{"formula": "rhombohedral RbTi2(PO4)3", "sg": "R-3c", "xc": "r2SCAN0", "bulk modulus B0 [GPa]": 140, "observed": "bulk modulus 104 GPa (R-3c, single crystal, high-pressure single-crystal XRD)"}
{"formula": "ferroselite (iron diselenide)", "xc": "HSE06+D3", "bulk modulus B0 [GPa]": 124, "observed": "bulk modulus 114.1 GPa (marcasite, single crystal, 298 K, third-order Birch-Murnaghan fit, K0' fixed at 4.6, single-crystal X-ray diffraction)"}
{"formula": "alpha-copper indium selenide", "xc": "vdW-DF2", "bulk modulus B0 [GPa]": 42, "observed": "bulk modulus 53.6 GPa (chalcopyrite)"}
{"formula": "cubic neodymium hexaboride (NdB6)", "sg": "Pm-3m", "xc": "HSEsol", "bulk modulus B0 [GPa]": 187, "observed": "bulk modulus 205 GPa (200 K, from elastic constants)"}
{"formula": "rock-salt NaBr", "sg": "Fm-3m", "xc": "r2SCAN+D3", "bulk modulus B0 [GPa]": 24, "observed": "bulk modulus 20.5 GPa"}
{"formula": "rock-salt SrO", "sg": "Fm-3m", "xc": "r2SCANh", "bulk modulus B0 [GPa]": 96, "observed": "bulk modulus 88 GPa (rocksalt, adiabatic)"}
{"formula": "layered LiCoO2", "sg": "R-3m", "xc": "revPBE", "bulk modulus B0 [GPa]": 138, "observed": "bulk modulus 141 GPa (layered rhombohedral (O3), powder, 300 K, high-pressure synchrotron XRD)"}
{"formula": "GdFe3(BO3)4", "sg": "R32", "xc": "HSE06+D3, Reuss's bound, as under hydrostatic pressure", "bulk modulus B0 [GPa]": 178}
{"formula": "cubic diberyllium carbide (Be2C)", "sg": "Fm-3m", "xc": "r²SCAN", "bulk modulus B0 [GPa]": 207}
{"formula": "orthorhombic zinc monoantimonide", "sg": "Pbca", "xc": "optB86b-vdW", "bulk modulus B0 [GPa]": 51, "observed": "bulk modulus 54.75 GPa (single crystal, 300 K, Hill average of ultrasonic elastic constants)"}
{"formula": "monoclinic hexavanadium tridecaoxide (V6O13)", "sg": "C2/m", "xc": "r2SCANh", "bulk modulus B0 [GPa]": 183}
{"formula": "rock-salt lithium bromide", "sg": "Fm-3m", "xc": "optB88-vdW", "bulk modulus B0 [GPa]": 28, "observed": "bulk modulus 24.1 GPa (ultrasonic)"}